DFT results

Task: estimate the HSE result for WMoSi₄ in P4/nmm ((001) biaxial strain, ε_∥ = +2%, ε_⊥ = 0).
Answer: density of states within about 0.4 eV of the Fermi level 0.055 states/eV per atom

Task: estimate the PET-OMat-S (machine-learned potential) result for Ga₂CdPtBa in I-4m2.
Answer: bulk modulus 48 GPa

Q: What does HSE give for PbHg4S3Se2 in Imm2?
A: The calculated band gap is 0.73 eV.

Task: estimate the rev-vdW-DF2 result for demicheleite-(Br) (bismuth sulfobromide) in Pnma (+1.2% (010) biaxial strain).
Answer: volume 27.8 Å³ per atom
As measured, unstrained BiSBr (Pnma) has a volume of 26.00 Å³/atom (diffraction).

Task: estimate the EAM (force field) result for PbTi₃ in Pm-3m.
Answer: lowest optical phonon at the zone centre (negative if imaginary) 86.87 cm⁻¹

Task: estimate the TASK result for Pb3ZrTiRuO9 in Amm2 (+2.4% biaxial strain in the (100) plane).
Answer: density of states within about 0.4 eV of the Fermi level 0.111 states/eV per atom, spin polarisation near the Fermi level -92.52 % and largest spin moment on one atom 1.481 μB

Task: estimate the PET-MAD-S 1.6 (machine-learned potential) result for Ag₂SiTe₃ in Cm (+4.5% [100]/[010] shear strain).
Answer: energy relative to the unstrained cell 1.130 meV/atom and shear stress 0.276 GPa

Task: estimate the PET-OMat-S (machine-learned potential) result for Co₆VGe₆ in P6/mmm (remark: without LO-TO splitting).
Answer: highest zone-center phonon 372 cm⁻¹

Q: What does HSE06+D3 give for C₁₃H₆Cl₂N₃O₂ in P2₁/c ((001) biaxial strain, ε_∥ = -4.5%, ε_⊥ = 0)?
A: The mean distance to the nearest neighbour is 1.205 Å, the shortest distance from N to its first shell of neighbours is 1.039 Å and the longest distance from N to its first shell of neighbours is 1.156 Å.

Q: What does HSE give for Ti2N2Te in P-3m1 (remark: without LO-TO splitting)?
A: The highest zone-center phonon is 583 cm⁻¹.

Task: estimate the GFN1-xTB (tight binding) result for W in Pm-3n.
Answer: volume 17.7 Å³ per atom
Measurements on W (Pm-3n) find a volume of 16.42 Å³/atom (diffraction).

Q: What does rigid-ion Morse (force field) give for SnSi3O8 in C2 (+4.5% biaxial strain in the (001) plane)?
A: The mean in-plane stress, positive in tension is 0.983 GPa.

Task: estimate the PET-OMat-S (machine-learned potential) result for TaTi2W3Al2 in C2.
Answer: volume 16.2 Å³ per atom

Q: What does MS2 give for Nb₂Ta₂SiC₂ in R3m (+2.4% (0001) biaxial strain)?
A: The density of states within about 0.2 eV of the Fermi level is 0.510 states/eV per atom.

Task: estimate the GGA-PBEsol result for PdTa in P4/mmm.
Answer: elastic Debye temperature 317.9 K

Q: What does MGGAC give for Pt₂CoSc₃ in P4/mmm?
A: The magnetic moment is 0.15 μB per atom.